Computed values

## borazine (BNH2), at a pressure of 0.5 GPa
r²SCAN+D3(BJ) results
remark: without LO-TO splitting
highest phonon wavenumber at q = 0 (without LO–TO splitting): 3602 cm-1
lab value: BNH2 (P43212) at ambient pressure: highest zone-centre phonon 3442 cm⁻¹ (105 K, ATR infrared spectroscopy)

## Hf3Ta4N7 (C2/m)
MACE-MPA-0 (machine-learned potential) results
remark: without LO-TO splitting
highest phonon wavenumber at q = 0 (without LO–TO splitting): 574 cm-1

## LiLaNiSi (F-43m)
B3LYP results
remark: without LO-TO splitting
highest phonon wavenumber at q = 0 (without LO–TO splitting): 304 cm-1

## LaPd2Sb (Fm-3m)
PBEsol results
remark: without LO-TO splitting
highest phonon wavenumber at q = 0 (without LO–TO splitting): 139 cm-1

## Li3NiO2 (P42/mnm)
SevenNet-0 (machine-learned potential) results
remark: without LO-TO splitting
highest phonon wavenumber at q = 0 (without LO–TO splitting): 1037 cm-1

## Sn4NO (I41md)
PBEsol results
remark: without LO-TO splitting
highest phonon wavenumber at q = 0 (without LO–TO splitting): 389 cm-1

## Mg2GeO4 (I-42d), lattice fixed to that of Mg2SiO4
PBEsol results
remark: without LO-TO splitting
highest phonon wavenumber at q = 0 (without LO–TO splitting): 746 cm-1
lab value: unstrained Mg2GeO4 (Fd-3m): highest zone-centre phonon 777 cm⁻¹ (powder, Raman)

## Li4RhO4 (I4/m)
SevenNet-l3i5 (machine-learned potential) results
remark: without LO-TO splitting
highest phonon wavenumber at q = 0 (without LO–TO splitting): 676 cm-1